Computed values

At the GGA-PBE level, Hf4S7Se in No. 160 shows a unit-cell edge length a of 7.415 angstrom, a lattice constant c of 17.98 angstrom, a density of 5.919 g/cm³ and an average distance from each atom to its closest neighbor of 2.570 angstrom.
According to r²SCAN, Pt2ThGe2 in No. 129 has a unit-cell edge length a of 4.387 angstrom, a lattice constant c of 9.901 angstrom, a density of 13.37 g/cm³, an average distance from each atom to its closest neighbor of 2.646 angstrom, a min. Pt–1NN distance of 2.455 angstrom and a longest Pt bond length in the first coordination shell of 2.551 angstrom.
According to LDA, Co2VTiSi2 in No. 11 ((001) plane strained biaxially by -2%) has a unit-cell edge length a of 5.804 angstrom, a lattice constant b of 3.511 angstrom, a lattice constant c of 6.838 angstrom, a density of 6.503 g/cm³, an average distance from each atom to its closest neighbor of 2.304 angstrom and a min. Co–1NN distance of 2.213 angstrom.
According to GGA-PBEsol, Ge3SiC in No. 160 (uniaxial strain ∥ [0001]: -2%) has a unit-cell edge length a of 3.688 angstrom, a lattice constant c of 44.71 angstrom, a density of 4.880 g/cm³, an average distance from each atom to its closest neighbor of 2.153 angstrom, a min. Ge–1NN distance of 1.967 angstrom and a longest Ge bond length in the first coordination shell of 2.411 angstrom.
At the r²SCAN level, GeSi3C3Sn in No. 8 shows a unit-cell edge length a of 12.72 angstrom, a lattice constant b of 3.356 angstrom, a lattice constant c of 5.922 angstrom, a density of 4.605 g/cm³, an average distance from each atom to its closest neighbor of 1.976 angstrom and an interaxial angle β in the conventional cell of 117.3 deg.
In experiments on CuY (Pm-3m), a = 3.476 Å. According to GGA-PBEsol, CsCl-type CuY has a unit-cell edge length a of 3.416 angstrom, a density of 6.349 g/cm³ and an average distance from each atom to its closest neighbor of 2.959 angstrom.
According to GGA-PBEsol, MoHf3C4 in No. 166 ((0001) plane strained biaxially by +1.5%) has a unit-cell edge length a of 3.252 angstrom, a lattice constant c of 31.07 angstrom, a density of 11.90 g/cm³, an average distance from each atom to its closest neighbor of 2.271 angstrom, a min. Hf–1NN distance of 2.298 angstrom and a longest Hf bond length in the first coordination shell of 2.303 angstrom.
According to GGA-PBEsol, Sn2Ag3Ni3 in No. 6 ((001) plane strained biaxially by +2%) has a unit-cell edge length a of 5.488 angstrom, a lattice constant b of 4.340 angstrom, a lattice constant c of 5.346 angstrom, a density of 9.800 g/cm³, an average distance from each atom to its closest neighbor of 2.609 angstrom and a min. Ag–1NN distance of 2.588 angstrom.
According to GGA-PBE, AlGaRb6O6 in No. 8 ((001) plane strained biaxially by -2.4%) has a unit-cell edge length a of 7.218 angstrom, a lattice constant b of 11.40 angstrom, a lattice constant c of 7.119 angstrom, a density of 4.114 g/cm³, an average distance from each atom to its closest neighbor of 2.240 angstrom and a min. O–1NN distance of 1.779 angstrom.
According to GGA-PBE, GaIn3P2As2 in No. 160 has a unit-cell edge length a of 4.219 angstrom, a lattice constant c of 82.80 angstrom, a density of 4.887 g/cm³ and an average distance from each atom to its closest neighbor of 2.548 angstrom.
At the GGA-PBE level, TaZrSiGe in No. 47 (under 12 GPa) shows a unit-cell edge length a of 3.719 angstrom, a lattice constant b of 4.685 angstrom, a lattice constant c of 7.472 angstrom, a density of 9.513 g/cm³, an average distance from each atom to its closest neighbor of 2.628 angstrom and a min. Si–1NN distance of 2.618 angstrom.
At the GGA-PBEsol level, InAg in No. 156 shows a unit-cell edge length a of 3.118 angstrom, a lattice constant c of 9.674 angstrom, a density of 9.082 g/cm³ and an average distance from each atom to its closest neighbor of 2.895 angstrom.
At the GGA-PBEsol level, Al2Ga2PSb3 in Amm2 (at 1 GPa) shows a unit-cell edge length a of 4.199 angstrom, a lattice constant b of 8.402 angstrom, a lattice constant c of 11.87 angstrom, a density of 4.677 g/cm³, an average distance from each atom to its closest neighbor of 2.509 angstrom and a min. P–1NN distance of 2.415 angstrom.
According to r²SCAN, Ga5N2As3 in Imm2 (at 6 GPa) has a unit-cell edge length a of 3.606 angstrom, a lattice constant b of 18.54 angstrom, a lattice constant c of 4.966 angstrom, a density of 6.017 g/cm³, an average distance from each atom to its closest neighbor of 2.116 angstrom and a min. N–1NN distance of 1.958 angstrom.
According to GGA-PBEsol, Zr3HfN4 in No. 187 has a unit-cell edge length a of 3.154 angstrom, a lattice constant c of 10.85 angstrom, a density of 9.027 g/cm³, an average distance from each atom to its closest neighbor of 2.265 angstrom, a min. Hf–1NN distance of 2.254 angstrom and a longest Hf bond length in the first coordination shell of 2.254 angstrom.
At the rev-vdW-DF2 level, Mo3WSe2Te6 in No. 8 (uniaxial strain ∥ [010]: -1%) shows a unit-cell edge length a of 28.47 angstrom, a lattice constant b of 3.442 angstrom, a lattice constant c of 6.028 angstrom, a density of 8.002 g/cm³, an average distance from each atom to its closest neighbor of 2.638 angstrom and a min. W–1NN distance of 2.544 angstrom.
At the GGA-PBEsol level, a sheet of Bi2Sb2SeTe5 shows a unit-cell edge length a of 4.246 angstrom, a lattice constant b of 7.354 angstrom, an average distance from each atom to its closest neighbor of 2.942 angstrom and a separation of the outermost nuclei along the surface normal of 7.494 angstrom.
According to GGA-PBEsol, Ge2SiN4 in No. 160 has a unit-cell edge length a of 5.710 angstrom, a lattice constant c of 13.97 angstrom, a density of 5.793 g/cm³, an average distance from each atom to its closest neighbor of 1.867 angstrom, a min. Ge–1NN distance of 1.856 angstrom and a longest Ge bond length in the first coordination shell of 2.005 angstrom.
According to rVV10, ReMoW2S8 in No. 156 has a unit-cell edge length a of 3.222 angstrom, a lattice constant c of 24.73 angstrom, a density of 6.769 g/cm³ and an average distance from each atom to its closest neighbor of 2.436 angstrom.
According to GGA-PBEsol, WReO6 in P4/mmm (at 4 GPa) has a unit-cell edge length a of 3.768 angstrom, a lattice constant c of 7.538 angstrom, a density of 7.232 g/cm³, an average distance from each atom to its closest neighbor of 1.877 angstrom, a min. W–1NN distance of 1.884 angstrom and a longest W bond length in the first coordination shell of 1.904 angstrom.
According to PBE+D3(BJ), WMo3Te8 in Pm (+1% biaxial strain in the (001) plane) has a unit-cell edge length a of 6.367 angstrom, a lattice constant b of 3.503 angstrom, a lattice constant c of 13.15 angstrom, a density of 8.469 g/cm³, an average distance from each atom to its closest neighbor of 2.730 angstrom and a min. W–1NN distance of 2.700 angstrom.
In experiments on Er (P63/mmc), a = 3.559, c = 5.585 Å (hcp, 297 K) and the density is 9.064 g/cm³ (hexagonal, single crystal, 298 K). At the GGA-PBEsol level, hcp Er (remark: not the ground state) shows a unit-cell edge length a of 3.523 angstrom, a lattice constant c of 5.706 angstrom, a density of 9.060 g/cm³ and an average distance from each atom to its closest neighbor of 3.503 angstrom.
In experiments on unstrained TiSi (Pnma), the density is 4.21 g/cm³ (X-ray). According to GGA-PBEsol, TiSi in No. 65 ((001) plane strained biaxially by +1.5%) has a unit-cell edge length a of 3.686 angstrom, a lattice constant b of 4.167 angstrom, a lattice constant c of 3.742 angstrom, a density of 4.389 g/cm³, an average distance from each atom to its closest neighbor of 2.626 angstrom and a min. Ti–1NN distance of 2.626 angstrom.
According to r²SCAN, Al2InAs2Sb in No. 44 (uniaxial strain ∥ [001]: -3%) has a unit-cell edge length a of 4.254 angstrom, a lattice constant b of 4.284 angstrom, a lattice constant c of 17.38 angstrom, a density of 4.617 g/cm³, an average distance from each atom to its closest neighbor of 2.537 angstrom and a min. In–1NN distance of 2.630 angstrom.